Task: estimate the rVV10 result for CdI2-type SiS2 in P-3m1.
Answer: volume 18.7 Å³/atom
When SiS2 (I-42d) is measured, the volume is 21.34 Å³/atom (diffraction).

Task: estimate the WC result for monoclinic FeAuSb4 in P2/m, no. 10 ((001) plane strained biaxially by -3%).
Answer: volume 21.9 Å³/atom

Q: What does r2SCAN meta-GGA give for cubic Ir7Ge in Fm-3m, no. 225?
A: The volume is 14.2 Å³/atom.

Task: estimate the HSE06+D3 result for orthorhombic GaSCl in Amm2, no. 38.
Answer: volume 28.3 Å³/atom

Task: estimate the DFT (PBEsol) result for monoclinic cesium tetrafluoroantimonate(III) in C2, no. 5.
Answer: volume 21.6 Å³/atom
Experiment gives CsSbF4 (Pbam) a volume of 20.03 Å³/atom (diffraction).

Q: What does DFT-LDA give for trigonal Li2TeCl6 in P-31m, no. 162 (P-31m configuration, 67% heteroatomic pairs)?
A: The volume is 21.0 Å³/atom.

Task: estimate the r2SCAN meta-GGA result for orthorhombic TiVO4 in P212121, no. 19.
Answer: volume 10.5 Å³/atom

Task: estimate the r2SCAN meta-GGA result for orthorhombic Ti5Ir in Cmmm, no. 65.
Answer: volume 16.0 Å³/atom